{"compound": "rock-salt MgSe", "space_group": "Fm-3m", "system": "(110) surface, 5.8 Å film", "method": "DFT-PBEsol", "remark": "doubtful: it includes the strain energy of another functional's geometry", "surface energy γ [J m-2]": 1.07}
{"compound": "MoSi4C5", "space_group": "#156", "method": "GFN1-xTB (tight binding)", "electronic DOS in a window of about ±0.4 eV centered on the Fermi energy [states/eV per atom]": 0.216}
{"compound": "K6Si2O7", "space_group": "#14", "system": "neutral O vacancy (site 4 of 4), supercell size: 30 atoms, reference: pure elements", "method": "DFT-PBE", "E_f [eV]": 5.66}
{"compound": "In6P4SbAs", "space_group": "#21", "method": "DFT-r2SCAN", "a-axis length [Å]": 6.049, "cell parameter along the b axis [Å]": 18.13, "c-axis length [Å]": 6.048}
{"compound": "MgAg2", "space_group": "#12", "system": "(110)-oriented surface, 11.9 Å thick film", "method": "DFT-PBE", "remark": "doubtful", "electronic DOS in a window of about ±0.2 eV centered on the Fermi energy [states/eV per atom]": 0.396}
{"compound": "Pt4SiGe3", "space_group": "Pm", "system": "neutral Pt vacancy (site 1 of 4), 32-atom cell", "method": "DFT-PBEsol", "electronic DOS in a window of about ±0.4 eV centered on the Fermi energy [states/eV per atom]": 0.274}
{"compound": "Rh", "space_group": "#225", "system": "(111)-oriented surface, 8.8 Å thick film", "method": "DFT-PBEsol", "surface energy γ [J m-2]": 2.43}
{"compound": "LiCoSc2", "space_group": "#225", "system": "neutral Li-on-Sc antisite defect, supercell size: 32 atoms, reference: pure elements", "method": "DFT-r2SCAN", "E_f [eV]": 1.27}
{"compound": "C15 LuNi2", "system": "Sc substituting for Lu, doped with 25% scandium", "method": "DFT-r2SCAN", "electronic DOS in a window of about ±0.4 eV centered on the Fermi energy [states/eV per atom]": 0.702}
{"compound": "polar orthorhombic HfO2", "space_group": "#29", "system": "(100)-oriented surface, 7.9 Å thick film", "method": "DFT-PBE", "VBM depth below vacuum [eV]": 7.05}
{"compound": "vacancy-ordered double perovskite Cs2TeBr6", "space_group": "#225", "method": "DFT-PBEsol", "atomic volume [Å3/atom]": 35.7, "measured": "volume 35.85 Å³/atom (diffraction)"}
{"compound": "TaNbO5", "space_group": "#11", "system": "(010)-oriented surface, 9.6 Å thick film", "method": "DFT-PBE", "EA [eV]": 4.00}
{"compound": "NaSc3HgSb2As2", "space_group": "#35", "method": "vdW-DF-C09", "remark": "doubtful: it includes the strain energy of another functional's geometry", "excess enthalpy over a mechanical mixture of P-43m NaSc3HgSb4 and P-43m NaSc3HgAs4 [meV atom⁻¹]": -1.796}
{"compound": "CuPt-ordered In2PAs", "space_group": "#160", "method": "SevenNet-l3i5 (machine-learned potential)", "ΔH_f [eV atom⁻¹]": -0.23}
{"compound": "Hf3C2N", "space_group": "#139", "system": "Zr substituting for Hf (next to 2 C and 4 N), 1 of 15 replaced", "method": "MACE-MPA-0 (machine-learned potential)", "substitutional energy [eV]": 0.31}
{"compound": "WSSe", "space_group": "#156", "system": "As substituting for Se (site 2 of 4), doped with 25% arsenic", "method": "rSCAN", "computed largest eigenvalue gap in the neighborhood of the Fermi level [eV]": 0.286, "computed occupied-unoccupied gap [eV]": 0.000, "measured": "WSSe (P3m1): optical gap 1.84 eV (film, 1 layer, photoluminescence band centre)"}
{"compound": "Ga3AlAs4", "space_group": "Cm", "system": "(010) surface, 4.1 Å film", "method": "PET-MAD-S 1.6 (machine-learned potential)", "surface energy γ [J m-2]": 0.59}
{"compound": "MoSiC2", "space_group": "#186", "method": "DFT-PBE", "wavenumber of the lowest-lying optical phonon at the Brillouin zone centre (negative if imaginary) [cm-1]": 79.71}
{"compound": "Y2Sc3N5", "space_group": "#139", "method": "MACE-MPA-0 (machine-learned potential)", "elastic constant C44 [GPa]": 149.4, "VRH Poisson's ratio": 0.189}
{"compound": "SnSi5C6", "space_group": "#156", "method": "DFT-PBEsol", "ΔH_f [eV atom⁻¹]": 0.04}
{"compound": "LiTiO2", "space_group": "I41/amd", "system": "(001) surface, 6.3 Å film", "method": "DFT-r2SCAN", "surface energy γ [J m-2]": 0.99}
{"compound": "LiVF3", "space_group": "#161", "system": "Ti substituting for vanadium, doped with 12.5% titanium", "method": "DFT-PBEsol", "net spin magnetisation per cell [μB]": 23, "maximum site-projected spin moment [μB]": 2.697}
{"compound": "wurtzite-derived ZnSiN2", "system": "(010)-oriented surface, 12.5 Å thick film", "method": "DFT-PBEsol", "EA [eV]": 3.53}
{"compound": "rutile TiO2", "space_group": "#136", "system": "Ga substituting for Ti, 1 of 8 replaced", "method": "DFT-r2SCAN", "computed largest eigenvalue gap in the neighborhood of the Fermi level [eV]": 2.372, "computed occupied-unoccupied gap [eV]": 0.000, "measured": "undoped TiO2 (rutile, P42/mnm): band gap 3.0 eV (bulk)"}